Pd2B in Pnnm (-3.6% biaxial strain in the (100) plane, other dimensions held) was studied in r2SCAN-L, where its density of states within about 0.2 eV of the Fermi level equals 0.253 states/eV per atom, its energy relative to the unstrained cell equals 43.12 meV/atom and its mean in-plane stress, positive in tension equals -15.86 GPa.
CaEu₂La₃Zn₃In₃ in Imm2 was studied in PBEsol, where its volume equals 27.2 Å³ per atom.
Within PBEsol, Rb2PoCl6 in Fm-3m is found to have a hole mass (harmonic mean over directions) of 2.030 m_e, a shear modulus (Hill average) of 6.47 GPa, a Young's modulus (Hill average) of 16.55 GPa, an elastic constant C11 of 19.48 GPa and an elastic constant C12 of 9.03 GPa.
Within PBEsol+U, RbZn₄P₃ in R3̄m is found to have a mean electron mass of 0.29 electron masses.
Within PBEsol, Sc₂ZrS₄ in Cmmm is found to have an elastic Debye temperature of 463.5 K.
La2SnGe in Pm was studied in rVV10 (remark: doubtful: it includes the strain energy of another functional's geometry), where its energy of mixing from LaSn and LaGe in the Cmcm structure equals 17.29 meV/atom.
InSc in P4/mmm was studied in SCAN, where its volume equals 22.0 Å³ per atom.
Within HSE06, L12 Pt₃Sn in Pm3̄m (-2% (001) biaxial strain) is found to have a volume of 15.9 Å³ per atom. Experimentally, unstrained Pt3Sn (Pm-3m) has a volume of 16.00 Å³/atom (diffraction).
ScNi₄Ag in F4̄3m was studied in PBEsol (remark: without LO-TO splitting), where its top optical phonon equals 367 cm⁻¹.
Ta₂Nb₄C₃N₃ in P3m1 was studied in HSE06, where its energy of formation equals -0.94 eV per atom.
Within LDA, MgThI2Br4 in C2/m is found to have an energy of formation of -1.74 eV per atom.
SnSi3 in P-4m2 (at 1 GPa) was studied in PBEsol, where its lowest optical phonon at the zone centre (negative if imaginary) equals 84.85 cm⁻¹.
Within r2SCAN, MgLu₂Al₇ in P4̄m2 is found to have a volume of 19.8 Å³ per atom.
Ag₆In in C2/m (same cell size and shape as Ag₆Al) was studied in r2SCAN (remark: without LO-TO splitting), where its top optical phonon equals 168 cm⁻¹.
Within HSE06+D3(BJ), W₃MoS₅Se₃ in P3m1 (uniaxial ε_[112̄0] = +1.6%, ε_⊥ = 0) is found to have a lowest optical phonon at the zone centre (negative if imaginary) of 21.65 cm⁻¹.
Within GW (G₀W₀@r2SCAN), Ga₂Hf₂O₇ in C2/m is found to have a computed band gap of 4.58 eV.